formula & symmetry & system & measured & theory & remark & result \\
\hline
Zr3N2 & R-3c & - & - & r2SCAN meta-GGA & - & B$_0$ 206 GPa \\
Al1 Ca5 Sb1 Si1 & Ima2 & - & - & r2SCAN meta-GGA & - & G 25 GPa; E 61 GPa \\
Cd1 S3 Sr2 & P2/m & - & - & r2SCAN+rVV10 & - & theoretical E$_g$^dir 2.51 eV \\
pyrochlore terbium pyrogermanate & - & - & - & HSE06 hybrid DFT & 4f levels left out & theoretical energy gap 5.15 eV \\
HfTi4N6 & Cmcm & (130) surface & - & r2SCAN meta-GGA & - & workfunction 3.14 eV \\
PbFe7(SO4)8(OH)7·H2O & P1 & - & - & r2SCAN+U+rVV10 & - & B$_0$ 64 GPa \\
Cs2 Sn1 Te3 & C2/m & - & - & HSE06+D3 & - & magnetic moment per atom 0.00 Bohr magnetons per atom \\
Co7 Os1 Pt24 & Pm$\bar{3}$m & - & - & r2SCAN meta-GGA & - & B$_0$ 248 GPa \\
AlGeH$_3$CO$_3$ & R$\bar{3}$ & - & - & HSE06 hybrid DFT & - & theoretical E$_g$^dir 6.00 eV \\
Co1 Ru3 & P6$_3$/mmc & (10$\bar{1}$1) face & - & r2SCAN meta-GGA & - & workfunction 4.71 eV \\
Br48 Cu8 Mo1 Tl23 & P$\bar{1}$ & - & - & r2SCAN+U+rVV10 & the magnetic order is undecided & largest local moment 2.32 μB; volume magnetization μ$_{0M}$ 0.01 T; energy gain of the FM state over the most stable alternative spin configuration 0.0 meV per magnetic atom \\
Os4 Zr5 & I$\bar{4}$3m & - & - & r2SCAN meta-GGA & - & G 84 GPa; E 219 GPa \\
Sc2ZrTaOs4 & P4/mmm & - & - & r2SCAN meta-GGA & - & G 116 GPa; E 297 GPa \\
F1 H2 O7 Sb1 Sr1 Te1 & P2$_1$/c & - & - & r2SCAN meta-GGA & - & magnetic moment per atom 0.00 Bohr magnetons per atom \\
Ir1 Pt3 Si2 & P$\bar{4}$m2 & (111) face & - & DFT (PBEsol) & - & surface formation energy 2.21 J/m^2 \\
Al2 C35 O1 Si34 & Fmm2 & - & - & r2SCAN meta-GGA & - & magnetic moment per atom 0.00 Bohr magnetons per atom \\
Cu5 Zn8 & I$\bar{4}$3m & - & volume 13.46 Å³/atom (diffraction) & r2SCAN meta-GGA & - & average volume per atom 12.8 Å³ per atom \\
ScZr3N4 & Pm-3m & - & - & r2SCAN meta-GGA & - & B$_0$ 253 GPa \\
As7 He1 Sc7 & R3 & spin-restricted & - & r2SCAN meta-GGA & - & mass density 4.73 g/cc; cohesive energy (E$_{coh}$) 4.54 eV per atom; DOS at E$_F$ 0.094 per eV per atom \\
YNbO4 & P2/c & interstitial Cl & - & r2SCAN, against HSE06's band edges & - & donor level below the CBM 2.73 eV; E$_A$ − E$_V$ 2.24 eV; deepest defect level measured from the nearest band edge 2.24 eV \\
Bi2RuSbO6(SeO4)2 & P-31c & - & - & r2SCAN+rVV10 & - & average volume per atom 14.1 Å³ per atom \\
B1 C1 La2 & C2/m & - & - & r2SCAN meta-GGA & - & average volume per atom 23.8 Å³ per atom \\
Al1 O18 Si7 V1 & P1 & - & - & r2SCAN+rVV10 & - & energy gain upon hole self-trapping 0.71 eV; self-trapped hole (STH) level above E$_v$ 1.96 eV \\
Pt8Zn & I4/mmm & (411) surface & - & r2SCAN meta-GGA & - & surface formation energy 1.83 J/m^2 \\